DFT results

| formula | space group | system | functional | result | lab value |
|---|---|---|---|---|---|
| TaMo2 | No. 139 | keeping the WMo2 lattice | DFT (PBE) | mean distance to the nearest neighbour 2.726 Å; mean distance from the Ta site to its 8 nearest neighbours 2.766 Å | - |
| ZnCdW2O6 | No. 155 | -4.5% (0001) biaxial strain, out-of-plane dimension fixed | DFT (PBEsol) | mean distance to the nearest neighbour 1.944 Å; shortest distance from Zn to its first shell of neighbours 1.926 Å; longest distance from Zn to its first shell of neighbours 1.926 Å | - |
| Al5C3P | No. 186 | - | DFT (PBEsol) | volume 13.2 Å³ per atom | - |
| GeIn2S2Te2 | - | nanosheet | DFT-LDA | density of states within about 0.2 eV of the Fermi level 0.218 states/eV per atom | - |
| ZrSnTe4 | - | nanosheet, -1% equibiaxial in-plane strain | DFT (PBE) | energy relative to the unstrained cell 1.992 meV/atom; mean in-plane stress, positive in tension -0.546 N/m | - |
| Rb2HfF6 | No. 164 | - | DFT (PBE) | volume 18.4 Å³ per atom | volume = 17.43 Å³/atom (diffraction) |
| BaZr3O6 | No. 123 | - | MACE-MPA-0 (machine-learned potential) | volume 14.8 Å³ per atom | - |
| ZnPb2SnO5 | No. 156 | +1.6% biaxial strain parallel to (0001) | DFT-LDA | calculated band gap 0.00 eV | - |